Cs2GeClBr3 [Immm] by DFT (LDA) (remark: doubtful) → reflectance at 589 nm 16.07 %, extinction coefficient at 589 nm 0.302
ordered SnCdS1.5Se0.5 [No. 25] by CAM-B3LYP → calculated band gap 3.60 eV
ZrTiGeSi3 [C2], +1.2% uniaxial strain along [001] by PET-MAD-S 1.6 (machine-learned potential) → volume 15.9 Å³/atom
ordered GaSe0.5S0.5 [No. 160] by PBEsol+D3 (remark: without LO-TO splitting) → highest zone-center phonon 342 cm-1 [observed: GaSe0.5S0.5 (alloy, layered hexagonal, P63/mmc): highest zone-centre phonon = 340 cm⁻¹ (Raman spectroscopy)]
MgNi4Ga3 [R-3m] by SCAN+rVV10 → density of states within about 0.2 eV of the Fermi level 0.436 states/eV per atom
MgGeS2 [No. 123] by DFT-PBEsol → calculated band gap 0.00 eV
TaW4Cr4 [I4/mmm], at 3 GPa by DFT-HSE06 → calculated band gap 0.00 eV
LiGaPb2O6 [P-31m] by MACE-MPA-0 (machine-learned potential) → volume 12.4 Å³/atom
W5Si3 [No. 140] by r²SCAN+SOC → density of states within about 0.4 eV of the Fermi level 0.535 states/eV per atom
Ni3In [No. 194], under 16 GPa pressure by HSE12s → magnetic moment 0.51 μB/atom
TiC [No. 187] by MS-B86bl → density of states within about 0.2 eV of the Fermi level 0.216 states/eV per atom, mean Fermi velocity 2.499 10⁵ m/s, energy relative to the rocksalt structure 718.4 meV/atom
ordered Nb0.75Ta0.25Ru [No. 123] by DFT-HSE06 → bulk modulus 255 GPa
Co2IrAl4 [No. 166] by DFT-PBEsol → lowest optical phonon at the zone centre (negative if imaginary) 154.0 cm⁻¹
Fe6PtNi [No. 225] by BEEF-vdW → magnetic moment 2.07 μB/atom
Hf6GeAs2 [No. 189], P-62m ordering, 42% unlike pairs by PET-MAD-S 1.6 (machine-learned potential) → elastic constant C44 80.23 GPa, highest zone-centre vibration of the computed cell 272.3 cm⁻¹, energy relative to the P-62m order with 50% unlike pairs 1.963 meV/atom, Poisson's ratio (Hill average) 0.291, longitudinal speed of sound in a polycrystal 4.173 km/s, transverse speed of sound in a polycrystal 2.264 km/s
PbBiSbB2O7 [No. 146] by DFT-PBEsol → formation energy -1.77 eV/atom